DFT results

β-Y2Si2O7 (C2/m), +0.5% uniaxial strain along [001]; DFT (PBE); mean atomic volume: 13.4 Å³ per atom [experiment: unstrained Y2Si2O7 (C2/m): volume 12.92 Å³/atom (280 K, diffraction)]